Computed values

When TiSnS₄ [I4̄] (+3% [001] uniaxial strain) is calculated with HSE03, the computed minimum direct band gap is 1.867 eV.
When Cd₃P₂ [Pn3̄m] is calculated with DFT-PBEsol, the volume is 23 Å^3/atom. In the lab, it shows a volume of 22.25 Å³/atom (diffraction).
We ran DFT (r2SCAN) on ThCoGa₄ [Cmcm] (-4.5% [001] uniaxial strain) (remark: doubtful: the k-mesh, or the interpolation on it, may be too coarse) and found that its density of states within about 0.4 eV of the Fermi energy is 0.386 states/eV per atom.
We ran PW91 on ZrMoTi₂Si₄ [Pmm2] (remark: doubtful: it includes the strain energy of another functional's geometry) and found that its E_f is -0.4 eV/atom.
We ran DFT (r2SCAN) on BaMo6S8 [R-3] (-1% biaxial strain in the (0001) plane) and found that its volume is 20 Å^3/atom. In the lab, unstrained BaMo6S8 (R-3) shows a volume of 19.54 Å³/atom (177 K, diffraction).
When alpha-NiS is calculated with BLYP, the volume is 14 Å^3/atom. Experimentally, NiS (P63/mmc) has a volume of 13.60 Å³/atom (diffraction).
We ran PBE+D3(BJ) on ordered WS₀.₅Se₁.₅ [P6̄m2] (-3% [112̄0] uniaxial strain) and found that its volume is 19 Å^3/atom.
When ordered In₀.₅Ga₀.₅N [P3m1] (-0.5% [0001] uniaxial strain) is calculated with PET-OMAD-S (machine-learned potential), the volume is 13 Å^3/atom.